DFT results

PdPtTi2 [Pm]
functional: rMS-RPBEl
density of states within about 0.2 eV of the Fermi energy: 0.917 states/eV per atom
Fermi-surface average of v_F: 3.310 10⁵ m/s

C7H6As2 [P21], on the lattice of C7H6P2
functional: HSE06+D3
effective mass of electrons: 2.03 m_0

Ba2MgSeO6 [Fm-3m], +1.2% biaxial strain in the (001) plane
functional: PBEsol
median of the optical transition energies: 8.908 eV
strain-induced change in total energy: 2.033 meV per atom
direction-averaged in-plane stress σ_ip (positive for tension): 2.371 GPa

Sn5Ge2Pb3 [R3m]
functional: MACE-MPA-0 (machine-learned potential)
bulk elastic modulus: 34 GPa

Mg2Sc6N [Fm-3m]
functional: HSE06
calculated VBM–CBM gap: 0.00 eV

ordered Zr0.125Ti0.875S [P-6m2]
functional: PBEsol
remark: doubtful: the average over energy may be far from the value at the Fermi level itself, and can even change the other way
density of states within about 0.4 eV of the Fermi energy: 0.314 states/eV per atom

CaSc2O4 [Pnma], +3% uniaxial strain along [010]
functional: rigid-ion Morse (force field)
cell volume per atom: 12.0 A^3/atom
observed: unstrained CaSc2O4 (Pnma): volume 12.20 Å³/atom (diffraction)

MnGaGe [P4/nmm], +3.6% equibiaxial strain in (001), other strain components zero
functional: PBEsol+DMFT
largest local d moment surviving at long times in the paramagnet: 2.111 μB
maximum instantaneous local moment of a d shell: 2.718 μB